Computed values

r²SCAN+rVV10 run on Hg2(BF4)F3 [R-3m, No. 166], (0001) face (remark: the crystal distorts in a learned potential) finished: semilocal ionisation potential IP = E_vac − EV = 9.39 eV, electron affinity (semilocal DFT) = 7.58 eV
r2SCAN run on Ta3B4 [Immm, No. 71], (015) face finished: γ_surf = 2.90 J/m^2
r2SCAN run on BaSr2Mg2Cu2P4 [P-3m1, No. 164], (10-13) face finished: ionization energy = 3.09 eV
r2SCAN run on La2Th2CN3 [R-3m, No. 166] finished: atomic volume = 18.5 A^3/atom
r²SCAN+rVV10 run on AcO [R-3m, No. 166], (0001) face finished: γ_surf = 0.62 J/m^2
r2SCAN run on HfTi2O [Cmmm], (001) surface finished: γ_surf = 2.53 J/m^2
r2SCAN run on MnN [P4/mmm, No. 123] finished: K0 = 189 GPa; vs experiment: MnN (I4/mmm): bulk modulus = 173 GPa (powder, X-ray diffraction in a diamond anvil cell)
r2SCAN run on ZnTa2O6 [P4_2/mnm, No. 136] finished: net magnetization = 0.00 Bohr magnetons per atom
r2SCAN run on YNi4In [P6_3mc, No. 186] finished: net magnetization = 0.00 Bohr magnetons per atom
r2SCAN run on RhTi3Se6 [P-31m] finished: volumetric mass density = 6.02 g/cm3, ΔE vs. competing phases = 14 meV atom⁻¹, E_coh per atom = 4.63 eV atom⁻¹, N(EF) = 0.49 per eV per atom
r2SCAN run on In8Ge7O24(CO4) [P1, No. 1], (011) face finished: γ_surf = 1.03 J/m^2
r2SCAN run on Ag2HgGeS4 [Pc, No. 7] finished: K0 = 57 GPa
r²SCAN+rVV10 run on TiNiAu [P4/nmm, No. 129], (112) face, spin-unpolarized finished: γ_surf = 2.10 J/m^2
r2SCAN run on NaTa11B4Bi2 [Pmm2, No. 25] finished: atomic volume = 16.5 A^3/atom
r²SCAN+rVV10 run on B8 BaO finished: volumetric mass density = 6.30 g/cm3, E_coh per atom = 5.36 eV atom⁻¹; vs experiment: BaO (Fm-3m): cohesive energy = 983 kJ/mol, or 5.09 eV per atom (298 K, standard enthalpy of atomisation); BaO (rock salt, Fm-3m): density = 5.992 g/cm³ (298 K, X-ray density)
r²SCAN+rVV10 run on BaCO3 [R3m, No. 160] finished: atomic volume = 14.4 A^3/atom; vs experiment: BaCO3 (Pnma): volume = 15.19 Å³/atom (diffraction)
r2SCAN run on WCrSn [P4/nmm, No. 129] finished: atomic volume = 18.6 A^3/atom
r2SCAN run on Bi2Al8O15 [C2/c, No. 15] finished: volumetric mass density = 5.81 g/cm3, ΔE vs. competing phases = 35 meV atom⁻¹, E_coh per atom = 5.92 eV atom⁻¹
r2SCAN run on Lu2CuAl3 [R-3m, No. 166] finished: K0 = 94 GPa
r²SCAN+rVV10 run on Li2Ba2AgAsTe2 [P6_3/mmc, No. 194] finished: shear modulus G = 24 GPa, Young's modulus = 59 GPa
r2SCAN run on Ti2FeCo3Ga2 [Pn-3m, No. 224] finished: ΔHf = -0.44 eV atom⁻¹
r2SCAN run on Ir4Zn4B [I4/mmm, No. 139], spin-unpolarized finished: atomic volume = 13.4 A^3/atom
r2SCAN run on Tc5CoGe2 [Amm2] finished: maximum atomic magnetic moment μ_max = 1.86 Bohr magnetons, saturation magnetization = 0.00 T, absolute spin polarisation at the Fermi level = 0.00 %, ferromagnetic stabilization energy relative to the lowest competing magnetic order = -8 meV per magnetic atom
r2SCAN run on Nb2ReRuAu2 [P4mm, No. 99] finished: K0 = 200 GPa
r2SCAN run on ZnTeO4 [P2/c, No. 13], (11-1) face finished: γ_surf = 0.85 J/m^2
r²SCAN+rVV10 run on CeThO4 [P-3m1], (0001) surface finished: γ_surf = 0.58 J/m^2
r2SCAN run on Ni7Cu4Si [Pmmm, No. 47], (120) face (remark: on (120), next to Ni) finished: dissociative adsorption barrier of gas-phase H2O (r2SCAN) = 0.41 eV, DFT-r2SCAN reaction barrier for H2O dissociation from the adsorbed molecular precursor = 0.86 eV, r²SCAN transition state energy for dissociative chemisorption of H2O = 0.41 eV, r²SCAN co-adsorption energy of adjacent H2O fragments = -1.08 eV
r2SCAN run on hcp Re [P6_3/mmc, No. 194] finished: atomic volume = 14.7 A^3/atom; vs experiment: volume = 14.71 Å³/atom (diffraction)
r2SCAN run on Ni11Fe2O14 [P-1, No. 2], (2-21) face finished: ionization energy = 4.74 eV
r²SCAN+rVV10 run on La2RuIr3 [P-3m1, No. 164], (10-10) face finished: γ_surf = 2.05 J/m^2
HSE06 with spin-orbit coupling where it matters, over all directions run on Mg3Be8Al6GeSiN16 [P3m1, No. 156] finished: electron effective mass = 0.62 m_0
r2SCAN run on Zr3NiN [Cmcm, No. 63], (130) face, spin-unpolarized finished: γ_surf = 1.87 J/m^2